First-principles data

InAs [Pa-3] was studied in PET-MAD-S 1.6+D3(BJ) (machine-learned potential) (remark: without LO-TO splitting), where its ω<sub>max</sub>(Γ) equals 219 cm-1. When InAs (F-43m) is measured, the highest zone-centre phonon is 215 cm⁻¹ (polycrystal, far-infrared reflectivity).

Within AM05, monoclinic Al<sub>2</sub>Si<sub>2</sub>O<sub>7</sub> [C2/m, monoclinic] is found to have a volume of 10 Å3/atom.